Simulation summary

rigid-ion Morse (force field) predicts that ordered Mg0.5Zn0.5Ge2O5 in Amm2, orthorhombic has an average volume per atom of 10.7 Å³ per atom.

SevenNet-0 (machine-learned potential) predicts that the potassium copper antimonide K5CuSb2 in R-3m, rhombohedral has an average volume per atom of 35.8 Å³ per atom.

Measurements on CsCuO (Cmcm) find a volume of 25.60 Å³/atom (diffraction). MACE-MPA-0+D3(BJ) (machine-learned potential) gives the cesium copper oxide CsCuO in Cmcm, orthorhombic an average volume per atom of 25.0 Å³ per atom.

r2SCAN meta-GGA predicts that ordered MgS0.25Se0.75 in P-6m2, hexagonal has an average volume per atom of 23.7 Å³ per atom.

DFT (PBEsol) gives HfWO4 in P4/mmm an average volume per atom of 10.2 Å³ per atom.

r2SCAN meta-GGA predicts that ordered Ge0.25Si0.75 in P3m1, trigonal has an average volume per atom of 20.7 Å³ per atom.

GFN1-xTB (tight binding) gives InAl2P3 in P3m1 an average volume per atom of 23.1 Å³ per atom.

In the lab, CuInO2 (R-3m) shows a volume of 13.60 Å³/atom (diffraction). DFT (PBE) predicts that delafossite copper indium oxide has an average volume per atom of 14.5 Å³ per atom.